DFT (PBEsol) predicts that ScB2N3 (space group P3m1, No. 156) (remark: doubtful) has a ⟨ε∞⟩ of 7.651 and an orientationally averaged refractive index in the long-wavelength limit of 2.766. DFT (PBE) gives hexagonal lithium antimonide (under 4.5 GPa pressure) a volume per atom of 18 Å^3/atom. As measured, Li3Sb (P63/mmc) at ambient pressure has a volume of 19.88 Å³/atom (diffraction). DFT (PBEsol) predicts that PdMoS4 (space group Imma, No. 74) has an enthalpy of formation of -0.4 eV/atom. DFT (PBEsol) gives HgPbSe2 (space group P3m1, No. 156) a volume per atom of 33 Å^3/atom. HSE06@PBE predicts that Al3AsSb2 (space group P-4m2, No. 115) ([001] axis strained by +2.25%, remaining dimensions unchanged) has a theoretical bandgap energy of 1.3 eV. optB88-vdW gives antifluorite rubidium sulfide (under 6 GPa pressure) a theoretical Eg (direct) of 3.076 eV. DFT (PBE) gives Pb6HgZnSe8 (space group P2/m, No. 10) (remark: doubtful) a hole effective mass mh* harmonically averaged over directions of 0.497 m_0. DFT (PBEsol) gives wurtzite aluminum nitride (space group P6_3mc, No. 186) a lowest optical phonon frequency at Γ (imaginary shown as negative) of 234.4 1/cm and a ⟨ε∞⟩ of 4.581. As measured, it has an electronic permittivity of 4.6. DFT (PBE) predicts that InPb2TaO6 (space group P4/mmm, No. 123) (under 12 GPa pressure) has a volume per atom of 13 Å^3/atom. PET-OMat-S (machine-learned potential) gives PtPdGeSi (space group P2_1/m, No. 11) (under biaxial strain of -1% in the (001) plane) a strain energy of 1.911 meV atom⁻¹ and a mean in-plane stress σ∥ (positive = tensile) of -1.898 GPa. r²SCAN+D3(BJ) gives In8TeS3Se4 (space group P3m1, No. 156) (uniaxially strained by +2% along [1-100]) a theoretical bandgap energy of 0.5 eV. DFT (PBEsol) gives CuIn (space group P4/mmm) (remark: doubtful) a Fermi-surface average of vF of 10.55 10⁵ m/s. PET-MAD-S 1.6 (machine-learned potential) predicts that HfTi3O8 (space group P2/m, No. 10) (under biaxial strain of +2.4% in the (001) plane) has a volume per atom of 11 Å^3/atom. DFT (PBE) predicts that Mn3SnC (space group Pm-3m, No. 221) has an average DOS within approximately ±0.2 eV of the Fermi level of 0.806 states/eV per atom, a spin polarization near EF of -35.85 % and a largest local magnetic moment (spin contribution) of 1.120 Bohr magnetons. Experimentally, Mn3SnC (Pm-3m) has an ordered moment of 2.5 μB (cubic antiperovskite, for Mn, 6 K, neutron powder diffraction). DFT (PBEsol) gives AgAuPd2In8 (space group P422) a crystallographic density Dx of 9.575 g cm⁻³, a mean nearest-neighbor separation of 2.849 Å, an a-axis lattice constant of 6.664 Å, a cell length c of 5.608 Å and a mean distance d_avg of the 10 nearest atoms from the Pd site of 2.863 Å. DFT-LDA gives VTaNbC3 (space group P3m1, No. 156) an average DOS within approximately ±0.2 eV of the Fermi level of 0.404 states/eV per atom. TPSS gives cadmoselite (cadmium selenide) a volume per atom of 30 Å^3/atom. When it is measured, the volume is 28.05 Å³/atom (diffraction). rev-vdW-DF2 gives Ge2SbGaTe5 (space group P3m1, No. 156) (under biaxial strain of +1.5% in the (0001) plane) an a-axis lattice constant of 4.258 Å, a cell length c of 16.47 Å, a crystallographic density Dx of 6.259 g cm⁻³, a mean nearest-neighbor separation of 2.943 Å, a min. Sb–1NN distance of 3.014 Å and a longest center-to-vertex distance in the Sb coordination polyhedron of 3.202 Å. DFT (PBEsol) predicts that Ti2GeO6 (space group C222, No. 21) (uniaxially strained by -1.2% along [100]) has an a-axis lattice constant of 5.591 Å, a unit cell dimension b of 9.717 Å, a cell length c of 6.210 Å, a crystallographic density Dx of 2.602 g cm⁻³, a mean nearest-neighbor separation of 1.770 Å and a min. Ge–1NN distance of 1.743 Å. DFT (PBEsol) gives B2NP (space group P-6m2) (remark: doubtful: it includes the strain energy of another functional's geometry) an enthalpy of formation of 0.1 eV/atom. vdW-DF predicts that silver bismuth tetraiodide (AgBiI4) (space group Imma, No. 74) (shear strain of +1.5% between the [100] and [001] directions) (remark: doubtful) has a hole effective mass mh* harmonically averaged over directions of 1.324 m_0. DFT-LDA predicts that AuGaO2 (space group P3m1, No. 156) (at the lattice parameters of AgGaO2) has a Fermi-surface average of vF of 1.317 10⁵ m/s. DFT (r2SCAN) gives Mn3NiN (space group Pm-3m) (remark: doubtful: the result may have an error that comes from the set-up or the analysis) a largest local magnetic moment (spin contribution) of 2.928 Bohr magnetons. DFT (PBEsol) gives HZO (HfZrO4) (space group Cmmm, No. 65) (under biaxial strain of -1.5% in the (001) plane) (remark: without LO-TO splitting) a highest phonon wavenumber at q = 0 (without LO–TO splitting) of 811 1/cm.